First-principles data

HoY2Mn8Ge6 in Fmmm, #69 was studied in PBE, where its E_form equals -0.28 eV/atom.
NiCd4 in I4/mmm, #139 was studied in PET-OMat-S (machine-learned potential), where its E_form equals 0.09 eV/atom.
Within PBE, HfTi2N3 in Immm is found to have an E_form of -1.73 eV/atom.
Within PBE, Te2MoSe9 in Cmmm is found to have an E_form of 0.38 eV/atom.
Pb3ZrHf2O9 in P4mm, #99 was studied in PBEsol, where its E_form equals -2.55 eV/atom.
Within MACE-MPA-0+D3(BJ) (machine-learned potential), Y3InN4 in C2/m, #12 (C2/m-type order, 46% pairs of dissimilar atoms) is found to have an E_form of -1.37 eV/atom.
In2Ga4AlP7 in Imm2 was studied in r2SCAN (remark: doubtful: it includes the strain energy of another functional's geometry), where its E_form equals -0.49 eV/atom.
As2Te2S in R3m, #160 was studied in PBE+D4, where its E_form equals -0.05 eV/atom.
Within PBEsol, LaSbN2Br2 in Pmm2, #25 (remark: doubtful: it includes the strain energy of another functional's geometry) is found to have an E_form of -0.57 eV/atom.
Within SevenNet-0 (machine-learned potential), TaSSe in P-6m2, #187 (remark: doubtful: it includes the strain energy of another functional's geometry) is found to have an E_form of -0.92 eV/atom.
WTi3Si4 in Pm, #6 was studied in MACE-MPA-0 (machine-learned potential), where its E_form equals -0.60 eV/atom.
Within SevenNet-0 (machine-learned potential), AlB3N3P in P3m1, #156 (remark: doubtful: it includes the strain energy of another functional's geometry) is found to have an E_form of -0.27 eV/atom.
PtNiCu in P3m1, #156 was studied in PBEsol, where its E_form equals -0.01 eV/atom.
Within optB88-vdW, Zr5TiN6 in Pmmm, #47 (remark: doubtful: it includes the strain energy of another functional's geometry) is found to have an E_form of -1.94 eV/atom.
Within MACE-MPA-0 (machine-learned potential), Ga3Al4P7 in R3m, #160 (R3m-type order, 43% pairs of dissimilar atoms) is found to have an E_form of -0.54 eV/atom.
Within LDA, ScInGeO in R-3m (remark: doubtful: it includes the strain energy of another functional's geometry) is found to have an E_form of -1.19 eV/atom.
Mg6WSO12 in R-3, #148 was studied in r2SCAN, where its E_form equals -2.51 eV/atom.
Within r2SCAN+D3(BJ), ordered Ga0.2Al0.8As in I-4, #82 (remark: doubtful: it includes the strain energy of another functional's geometry) is found to have an E_form of -0.56 eV/atom.
In2CuSn in P-3m1 was studied in SevenNet-0 (machine-learned potential) (remark: doubtful: it relaxed to a cell whose proportions differ from the given one's by over 8%), where its E_form equals 0.08 eV/atom.
Within PBEsol, InCu3O2 in R-3m, #166 (remark: doubtful) is found to have an E_form of -0.40 eV/atom.
Within LDA, MoIrSi in F-43m, #216 is found to have an E_form of -0.28 eV/atom.
K2S3 in Pnma, #62 was studied in LDA, where its E_form equals -0.96 eV/atom. In experiments on K2S3 (Cmc21), the formation enthalpy is -467 kJ/mol (at 298 K, from a table of recommended values).
Within PBEsol, Sr2CaOsO6 in Fm-3m, #225 is found to have an E_form of -2.30 eV/atom.
Within LDA, ScZrH4 in R-3m (remark: doubtful: it includes the strain energy of another functional's geometry) is found to have an E_form of -0.83 eV/atom.
SrFe2OS2 in Pmmn was studied in PBEsol, where its E_form equals -1.20 eV/atom.
TiSiC2 in P63mc was studied in PBE (remark: doubtful: it includes the strain energy of another functional's geometry), where its E_form equals -0.13 eV/atom.
HfCrCN in P3m1, #156 was studied in r2SCAN (remark: doubtful: it includes the strain energy of another functional's geometry), where its E_form equals -0.44 eV/atom.
Within LDA, Ga7BN8 in Pm, #6 (remark: doubtful: it includes the strain energy of another functional's geometry) is found to have an E_form of -0.98 eV/atom.
Within PBEsol, Ga3AlSb4 in Cc is found to have an E_form of -0.12 eV/atom.
PbZnTe2 in P3m1, #156 was studied in PBEsol, where its E_form equals -0.23 eV/atom.
InAl2BSb4 in P3m1, #156 was studied in PET-MAD-S 1.6 (machine-learned potential), where its E_form equals 0.07 eV/atom.
Within PBE, ordered In0.8Al0.2P in I-4, #82 is found to have an E_form of -0.31 eV/atom.